Calculated properties

Q: What does SevenNet-l3i5 (machine-learned potential) give for Au₇Cu₃ (C2, monoclinic) (-3% biaxial strain in the (100) plane)?
A: The volume is 16.2 Å³/atom.

Q: What does SevenNet-l3i5 (machine-learned potential) give for Mo₂GeC (P3m1, trigonal) (remark: doubtful: it relaxed to a cell whose proportions differ from the given one's by over 8%)?
A: The volume is 16.4 Å³/atom.

Q: What does DFT-r2SCAN give for Ca2TiSiO6 (Fm-3m) (+1.5% biaxial strain in the (001) plane)?
A: The volume is 10.4 Å³/atom.
As measured, unstrained Ca2TiSiO6 (Fm-3m) has a volume of 10.17 Å³/atom (diffraction).

Task: estimate the DFT-r2SCAN result for rock-salt vanadium monoxide (Fm3̄m, cubic) (remark: not the ground state; doubtful).
Answer: volume 10.4 Å³/atom
When VO (Fm-3m) is measured, the volume is 8.57 Å³/atom (diffraction).

Task: estimate the rSCAN result for rock-salt strontium selenide (Fm3̄m, cubic).
Answer: volume 30.8 Å³/atom
Measurements on it find a volume of 30.23 Å³/atom (diffraction).

Q: What does SevenNet-l3i5 (machine-learned potential) give for WGeSi (Cmmm, orthorhombic)?
A: The volume is 14.5 Å³/atom.

Task: estimate the SevenNet-0 (machine-learned potential) result for Sr₂TiBiO₆ (P4/mmm, tetragonal).
Answer: volume 14.5 Å³/atom

Q: What does PET-OMat-S (machine-learned potential) give for CdIn₂S₄ (cadmium indium sulfide) (Fd3̄m, cubic)?
A: The volume is 23.9 Å³/atom.
In experiments on it, the volume is 22.48 Å³/atom (diffraction).

Task: estimate the DFT (LDA) result for AgCl (silver chloride) (P6₃mc, hexagonal).
Answer: volume 24.0 Å³/atom
When AgCl (Fm-3m) is measured, the volume is 21.33 Å³/atom (diffraction).

Task: estimate the SevenNet-0 (machine-learned potential) result for SiO2 (C2/c).
Answer: volume 15.8 Å³/atom
In the lab, SiO2 (C2/c) shows a volume of 17.22 Å³/atom (diffraction).

Task: estimate the DFT-r2SCAN result for Co₂NiSi₆ (I4/mmm, tetragonal) (+2.4% biaxial strain in the (001) plane).
Answer: volume 12.9 Å³/atom

Task: estimate the PET-OMat-S (machine-learned potential) result for K₃Co₂Cl₇ (I4/mmm, tetragonal).
Answer: volume 25.6 Å³/atom